Simulation summary

MgZnGe<sub>2</sub>O<sub>6</sub> (space group Cm) was studied in DFT-r2SCAN, where its calculated E<sub>gap</sub> equals 1.04 eV. Within SCAN, AlB<sub>2</sub>N<sub>3</sub> (space group C2/m) (P = 1 GPa) is found to have a calculated E<sub>gap</sub> of 3.31 eV. Within HSE06@PBE, SiGeN<sub>2</sub>O (space group Cc) is found to have a calculated E<sub>gap</sub> of 5.20 eV. BaSrHf2O6 (space group P4/mmm) (+2% biaxial strain in the (001) plane) was studied in DFT-PBEsol, where its calculated E<sub>gap</sub> equals 3.47 eV. Within DFT-PBE, WP2 (space group C2/m) (+1% biaxial strain in the (010) plane) is found to have a calculated E<sub>gap</sub> of 0.00 eV. As measured, unstrained WP2 (Cmc21) has a band gap of 0 eV (a metal, no gap). NaCl-type lithium hydride (ε_[111] = +1%, uniaxial) was studied in PBE+D3(BJ), where its calculated E<sub>gap</sub> equals 2.90 eV. Within GW (G₀W₀@PBE), In<sub>3</sub>AlO<sub>6</sub> (space group R3) is found to have a calculated E<sub>gap</sub> of 2.81 eV. Within AM05, YHfRu2 (space group P4/mmm) (on the lattice of ScHfRu2) is found to have a calculated E<sub>gap</sub> of 0.00 eV.